PBE+D3(BJ) run on trigonal SnReSSe3 [No. 156], ε_biax = -1% in the (0001) plane finished: out-of-plane strain ε⊥ for the (0001) orientation = 1.156 %
MACE-MPA-0 (machine-learned potential) run on MnFeCoNi [Pmm2] (remark: not the ground state) finished: V/N = 11.5 Å³/atom
SevenNet-l3i5 (machine-learned potential) run on trigonal Pb3HfZr2O9 [No. 156], ε_biax = -1.5% in the (0001) plane finished: V/N = 14.8 Å³/atom
LDA run on BaCa2As2 [Cmc21] finished: calculated smallest direct gap = 0.833 eV
B3PW91 run on cubic SiGe7 [No. 215], ε_biax = -1% in the (001) plane (remark: doubtful: the step to a band edge, which was taken from another method's bands, may not hold here) finished: calculated smallest direct gap = 1.116 eV
MACE-MPA-0 (machine-learned potential) run on Co2Ni3Si10 [Immm] finished: ΔHf = -0.43 eV/atom
r2SCAN run on KFeZn3F9 [P-6c2] finished: largest local spin magnetic moment μ_spin = 3.710 μ_B
PBE+D3(BJ) run on tetradymite-type Sb2SeTe2 [R-3m], -0.8% biaxial strain in the (0001) plane (remark: without LO-TO splitting) finished: highest optical phonon frequency at Γ = 182 cm^-1 [measured: unstrained Sb2SeTe2 (rhombohedral tetradymite-type, R-3m): highest zone-centre phonon 168 cm⁻¹ (300 K, polarised micro-Raman)]
PET-OMat-S (machine-learned potential) run on tetragonal TaNbRu2 [No. 99] finished: min. optical phonon freq. at Γ (imag. as negative) = 24.17 cm^-1
PBE run on tetragonal HfNbO4 [No. 141] finished: ΔHf = -2.84 eV/atom
r2SCAN run on FeB-type TiSi finished: a = 6.511 Å, cell parameter along the b axis = 3.635 Å, c-axis length = 4.992 Å, density = 4.270 g/cm3, average nearest-neighbor distance = 2.477 Å [measured: a = 6.55, b = 3.64, c = 4.99 Å (published cell of synthetic TiSi, on the paper's own axes), density 4.32 g/cm³ (orthorhombic, theoretical density)]
PBEsol run on VPtS2Se2, ultrathin sheet, in the unit cell of SnPtS2Se2 finished: work function = 5.76 eV
r2SCAN run on RuNiGe4 [R-3m], +2% biaxial strain in the (10-10) plane finished: density of states N(E) averaged over approximately EF ± 0.2 eV = 0.458 states/eV per atom, strain energy = 5.372 meV/atom, mean in-plane stress σ∥ (positive = tensile) = 2.704 GPa
PBE run on monoclinic Pd3Zn3SnGe [No. 6], ε_biax = +1.2% in the (001) plane finished: density of states N(E) averaged over approximately EF ± 0.2 eV = 0.292 states/eV per atom
rVV10 run on trigonal Sn2Re2S7Se [No. 156] finished: density of states N(E) averaged over approximately EF ± 0.4 eV = 0.359 states/eV per atom
BLYP run on trigonal Sr2GeCrO6 [No. 164] (remark: doubtful: it includes the strain energy of another functional's geometry) finished: ΔHf = -2.21 eV/atom
PBE+U run on orthorhombic CuNiVO4 [No. 63] finished: a = 5.768 Å, cell parameter along the b axis = 8.743 Å, c-axis length = 6.221 Å
PET-MAD-S 1.6 (machine-learned potential) run on trigonal CdZnTe2 [No. 156] (remark: without LO-TO splitting) finished: highest optical phonon frequency at Γ = 175 cm^-1
PBEsol run on Mg2CdZn3O6 [P3m1], -1.2% biaxial strain in the (11-20) plane finished: harmonic average of the effective mass of holes over crystal directions = 1.129 m0, strain energy = 2.781 meV/atom, mean in-plane stress σ∥ (positive = tensile) = -3.697 GPa
PET-OMAD-S (machine-learned potential) run on orthorhombic Sn2CSe6 [No. 21], under 6 GPa finished: V/N = 27.8 Å³/atom
PET-OMAD-S (machine-learned potential) run on orthorhombic Ti2SeS [No. 44], ε_biax = +0.75% in the (100) plane finished: strain energy = 1.526 meV/atom, mean in-plane stress σ∥ (positive = tensile) = 2.112 GPa
SCAN run on orthorhombic Li4SnSiP4 [No. 38], under 6 GPa finished: density of states N(E) averaged over approximately EF ± 0.2 eV = 0.170 states/eV per atom
r2SCAN run on monoclinic Zr5C2N3 [No. 12], under uniaxial strain of -0.75% in the [100] direction finished: a = 10.30 Å, cell parameter along the b axis = 4.635 Å, c-axis length = 7.323 Å, density = 6.978 g/cm3, average nearest-neighbor distance = 2.296 Å, shortest Zr–neighbor distance in the first coordination shell = 2.287 Å
GFN1-xTB (tight binding) run on W3S4Se2, sheet, +2.4% biaxial strain in its plane finished: calculated smallest direct gap = 1.759 eV